According to DFT-PBE, ScCrCoB6 in Pmma has an average volume per atom of 8 A^3/atom.
According to DFT-PBE, monoclinic FeVOF5 in P21, no. 4 has an average volume per atom of 14 A^3/atom.
According to DFT-r2SCAN, monoclinic Cs2Cu3V2Se8 in C2, no. 5 has an average volume per atom of 29 A^3/atom.
According to DFT-r2SCAN, orthorhombic HfTa2Ir2B2 in Cmmm, no. 65 has an average volume per atom of 13 A^3/atom.
At the DFT-r2SCAN level, orthorhombic RbFeTi2O6 in Immm, no. 71 shows an average volume per atom of 14 A^3/atom.
In the lab, CoO (Fm-3m) shows a volume of 9.68 Å³/atom (diffraction). At the r2SCAN+U level, hexagonal cobaltous oxide (CoO) in P63/mmc, no. 194 shows an average volume per atom of 10 A^3/atom.
At the r2SCAN+rVV10 level, tetragonal MnNiP in P4/nmm, no. 129 shows an average volume per atom of 12 A^3/atom.
According to DFT-r2SCAN, rhombohedral LiOsF6 in R-3, no. 148 has an average volume per atom of 13 A^3/atom.
At the r2SCANh level, double perovskite Ba2CaTeO6 shows an average volume per atom of 15 A^3/atom.
According to DFT-r2SCAN, hexagonal AgCd(CO3)F in P-6c2, no. 188 has an average volume per atom of 13 A^3/atom.
At the r2SCAN+U+rVV10 level, monoclinic MnTiBr5 in P2/c, no. 13 shows an average volume per atom of 28 A^3/atom.
At the DFT-PBE level, orthorhombic WOsB4 in Pmma, no. 51 shows an average volume per atom of 9 A^3/atom.
According to DFT-PBEsol, monoclinic LiAl(CN2)2 in C2/m, no. 12 has an average volume per atom of 10 A^3/atom.
According to r2SCAN+rVV10, monoclinic Tl3Hg3ScO3 in C2/m, no. 12 has an average volume per atom of 21 A^3/atom.
According to r2SCANh, Rb2NbSCl5 in I4mm has an average volume per atom of 29 A^3/atom.
In experiments on EuTe (Fm-3m), the volume is 35.68 Å³/atom (diffraction). According to r2SCAN+D3, hexagonal europium monotelluride (EuTe) in P63/mmc, no. 194 has an average volume per atom of 43 A^3/atom.
At the r2SCAN+rVV10 level, Hf3N3SeCl in R3m shows an average volume per atom of 16 A^3/atom.
At the DFT-PBE level, NaMn2F6 in P-1 shows an average volume per atom of 15 A^3/atom.
At the DFT-PBEsol level, tetragonal KNb(CN)4 in P422, no. 89 shows an average volume per atom of 15 A^3/atom.
At the r2SCAN+U+rVV10 level, hexagonal Tl3Fe2Cl9 in P63mc, no. 186 shows an average volume per atom of 25 A^3/atom.
According to DFT-r2SCAN, orthorhombic SrMnP2 in Cmme, no. 67 has an average volume per atom of 22 A^3/atom.
According to DFT-PBE, tetragonal MgBeCl4 in I-4, no. 82 has an average volume per atom of 27 A^3/atom.
According to DFT-r2SCAN, MgMn2As2 in P-4m2 has an average volume per atom of 22 A^3/atom.
According to DFT-PBE, rhombohedral Ba3V2S8 in R-3m, no. 166 has an average volume per atom of 27 A^3/atom.